C4H12N2O10Se2V2 (P21/c): calculated and measured properties

### Volume
| source | value | notes |
|---|---|---|
| r2SCAN+rVV10 | 9.16 Å³/atom | calculated |
| lab | 9.34 Å³/atom | 100 K, diffraction |